Simulation summary

GGA-PBEsol run on L12 NbZn3 (Pm-3m) finished: electronic density of states near the Fermi level (within about 0.2 eV) = 0.340 states/eV per atom, average electron speed at the Fermi level = 5.555 10⁵ m/s
r²SCAN run on CaCu5-type LaCo5 (P6/mmm) finished: electronic density of states near the Fermi level (within about 0.2 eV) = 1.334 states/eV per atom, DOS spin polarization near E_F = -77.94 %, maximum site-projected spin moment = 1.755 μB [experimental value: ordered moment 1.6 μB (for Co, 293 K, time-of-flight neutron powder diffraction)]
GGA-PBEsol run on lithium indium selenide (P4/mmm, No. 123) finished: electronic density of states near the Fermi level (within about 0.2 eV) = 0.519 states/eV per atom, average electron speed at the Fermi level = 2.868 10⁵ m/s
GGA-PBEsol run on Cs2AuBiI6 (P4/mmm), on the lattice of Cs2AuInI6 (remark: doubtful) finished: electronic density of states near the Fermi level (within about 0.2 eV) = 0.152 states/eV per atom
r²SCAN run on CoNbSe₄ (P6̄m2, No. 187) finished: electronic density of states near the Fermi level (within about 0.2 eV) = 0.728 states/eV per atom
GGA-PBE run on barium disilicide (P6/mmm, No. 191) finished: electronic density of states near the Fermi level (within about 0.2 eV) = 0.600 states/eV per atom, average electron speed at the Fermi level = 5.444 10⁵ m/s
GGA-PBE run on ordered Ta₀.₆Nb₀.₄C (Cm, No. 8), under uniaxial strain of +1.5% in the [001] direction finished: electronic density of states near the Fermi level (within about 0.2 eV) = 0.818 states/eV per atom
r²SCAN run on LaAsP₂ (C2/m, No. 12), under biaxial strain of +1.5% in the (010) plane finished: electronic density of states near the Fermi level (within about 0.2 eV) = 0.432 states/eV per atom, strain energy per atom = 3.710 meV atom⁻¹, ⟨σ_∥⟩ (tension positive) = 1.955 GPa
PW91+SOC run on FeRu (P4/mmm), -1% uniaxial strain along [100] (remark: doubtful) finished: electronic density of states near the Fermi level (within about 0.2 eV) = 1.343 states/eV per atom, average electron speed at the Fermi level = 4.419 10⁵ m/s
GGA-PBE run on SnSi3C2Ge2 (Cm), -2% uniaxial strain along [100] finished: electronic density of states near the Fermi level (within about 0.2 eV) = 0.090 states/eV per atom, strain energy per atom = 4.905 meV atom⁻¹, tension-positive uniaxial stress = -4.507 GPa
SCAN run on Na₃Cu₂ (P4/mmm, No. 123), P = 2 GPa finished: electronic density of states near the Fermi level (within about 0.2 eV) = 0.291 states/eV per atom
LAK run on HfCo₂NiSi₄ (Pm, No. 6) finished: electronic density of states near the Fermi level (within about 0.2 eV) = 0.521 states/eV per atom
GGA-PBE run on PdCrO₂ (R3̄m, No. 166), [0001]–[11̄00] shear strain: +2.4% (remark: not the ground state; doubtful) finished: electronic density of states near the Fermi level (within about 0.2 eV) = 0.328 states/eV per atom, DOS spin polarization near E_F = 20.32 %
WC run on Pt₃NiSi₄ (Pm, No. 6) finished: electronic density of states near the Fermi level (within about 0.2 eV) = 0.263 states/eV per atom
GGA-PBEsol run on TiTa₃ (R3̄m, No. 166) finished: electronic density of states near the Fermi level (within about 0.2 eV) = 1.563 states/eV per atom, average electron speed at the Fermi level = 4.000 10⁵ m/s, Drude plasma energy ħω_p averaged over directions = 7.044 eV, ω_p (basal plane) = 6.993 eV, unscreened plasma frequency along c = 7.145 eV, ρ_0λ averaged over transport directions = 4.884 10⁻¹⁶ Ω m²
LDA run on Ti3MoSi4 (Pm) finished: electronic density of states near the Fermi level (within about 0.2 eV) = 0.598 states/eV per atom
r²SCAN run on Fe₆PtGe (P4/mmm, No. 123), under uniaxial strain of -2.4% in the [001] direction finished: electronic density of states near the Fermi level (within about 0.2 eV) = 0.747 states/eV per atom, DOS spin polarization near E_F = -58.81 %, maximum site-projected spin moment = 2.941 μB
rVV10 run on Sn2Ge3Si3 (P3m1) (remark: doubtful) finished: electronic density of states near the Fermi level (within about 0.2 eV) = 0.044 states/eV per atom
r²SCAN run on GeTaCSn (R3m, No. 160) finished: electronic density of states near the Fermi level (within about 0.2 eV) = 0.369 states/eV per atom, average electron speed at the Fermi level = 7.092 10⁵ m/s
GGA-PBEsol run on FeBC (P6₃mc, No. 186), under biaxial strain of +1% in the (112̄0) plane finished: electronic density of states near the Fermi level (within about 0.2 eV) = 0.391 states/eV per atom, DOS spin polarization near E_F = -26.18 %, maximum site-projected spin moment = 2.476 μB
GGA-PBEsol run on titanium monosilicide (Cmmm, No. 65), +1% (010) biaxial strain, out-of-plane dimension fixed finished: electronic density of states near the Fermi level (within about 0.2 eV) = 0.546 states/eV per atom, average electron speed at the Fermi level = 4.371 10⁵ m/s, strain energy per atom = 2.307 meV atom⁻¹, ⟨σ_∥⟩ (tension positive) = 3.475 GPa
GGA-PBEsol run on Zr₃CN (R3̄, No. 148), under uniaxial strain of -1.6% in the [0001] direction finished: electronic density of states near the Fermi level (within about 0.2 eV) = 0.731 states/eV per atom, strain energy per atom = 3.400 meV atom⁻¹, tension-positive uniaxial stress = -4.668 GPa
GGA-PBE run on Mo4FeCoB4 (P4/m), +1% biaxial strain in the (110) plane finished: electronic density of states near the Fermi level (within about 0.2 eV) = 0.577 states/eV per atom, DOS spin polarization near E_F = -17.50 %, maximum site-projected spin moment = 1.844 μB, strain energy per atom = 3.470 meV atom⁻¹, ⟨σ_∥⟩ (tension positive) = 5.534 GPa
r2SCAN+rVV10 run on NbWSe₄ (P6̄m2, No. 187), under uniaxial strain of -4.5% in the [11̄00] direction finished: electronic density of states near the Fermi level (within about 0.2 eV) = 0.441 states/eV per atom, strain energy per atom = 22.58 meV atom⁻¹, tension-positive uniaxial stress = -7.473 GPa
GGA-PBEsol run on Mo2GeC (P-4m2) finished: electronic density of states near the Fermi level (within about 0.2 eV) = 0.603 states/eV per atom, average electron speed at the Fermi level = 3.971 10⁵ m/s
LDA run on BaPd2As2 (C2/m) finished: electronic density of states near the Fermi level (within about 0.2 eV) = 0.442 states/eV per atom
GGA-PBEsol run on SrRuO3 (I4/mcm), +0.75% uniaxial strain along [100] finished: electronic density of states near the Fermi level (within about 0.2 eV) = 0.542 states/eV per atom, DOS spin polarization near E_F = -20.19 %, maximum site-projected spin moment = 0.858 μB, strain energy per atom = 0.359 meV atom⁻¹, tension-positive uniaxial stress = 1.391 GPa [experimental value: unstrained SrRuO3 (perovskite, Pnma): ordered moment 1.4 μB (for Ru, neutron diffraction)]
revPBE run on SrNi₂As₂ (I4/mmm, No. 139) finished: electronic density of states near the Fermi level (within about 0.2 eV) = 0.541 states/eV per atom
GGA-PBE run on Pb₂HfNbO₆ (P4/mmm, No. 123), +2.25% (100) biaxial strain, out-of-plane dimension fixed (remark: doubtful) finished: electronic density of states near the Fermi level (within about 0.2 eV) = 0.373 states/eV per atom
LDA run on L10 MnGa (P4/mmm) finished: electronic density of states near the Fermi level (within about 0.2 eV) = 0.513 states/eV per atom, average electron speed at the Fermi level = 4.849 10⁵ m/s, DOS spin polarization near E_F = -29.42 %, maximum site-projected spin moment = 2.462 μB
WC run on ZrRuSi (P-62m) finished: electronic density of states near the Fermi level (within about 0.2 eV) = 0.441 states/eV per atom
r²SCAN run on Hf₂ZrMoN₄ (P4mm, No. 99), P = 2 GPa finished: electronic density of states near the Fermi level (within about 0.2 eV) = 0.409 states/eV per atom